Computed values

Hf2TiIrO8 (C2/m), -3% biaxial strain in the (001) plane by PBEsol -> average volume per atom 11.3 Å³ per atom
CsEuTe₂ (P6₃/mmc, no. 194) by r²SCAN -> average volume per atom 42.6 Å³ per atom
Ni₃O₄ (Cmmm, no. 65), (001) biaxial strain, ε = +3% by PET-OMAD-S (machine-learned potential) -> average volume per atom 9.6 Å³ per atom
BaSrNiSbO₆ (F4̄3m, no. 216) by PBEsol -> average volume per atom 12.4 Å³ per atom
ordered Hf₀.₈Zr₀.₂S₁.₆Te₀.₄ (C2/m, no. 12), at 1.5 GPa by r2SCAN+D3(BJ) -> average volume per atom 23.4 Å³ per atom
Y₃As₂Bi (P3̄m1, no. 164), P3m1-ordered, unlike-pair fraction 17% by r²SCAN -> average volume per atom 26.8 Å³ per atom
CdGa₄Sb₄Se (R3m, no. 160), (0001) biaxial strain, ε = -1.6% by N12 -> average volume per atom 27.9 Å³ per atom
CoCr₂TiSe₆ (R3, no. 146) by PBEsol -> average volume per atom 18.1 Å³ per atom
Fe₃PtNi₂ (Cmmm, no. 65) by SevenNet-l3i5 (machine-learned potential) -> average volume per atom 12.2 Å³ per atom
In3Ga2AsSb4 (R3m), +1% biaxial strain in the (0001) plane by r2SCAN+rVV10 -> average volume per atom 31.4 Å³ per atom
Au₅Ag₄Sb (P3m1, no. 156), at 8 GPa by PBEsol -> average volume per atom 18.6 Å³ per atom
ZrS (P4/nmm) by r²SCAN -> average volume per atom 18.0 Å³ per atom [experimental value: volume = 19.88 Å³/atom (diffraction)]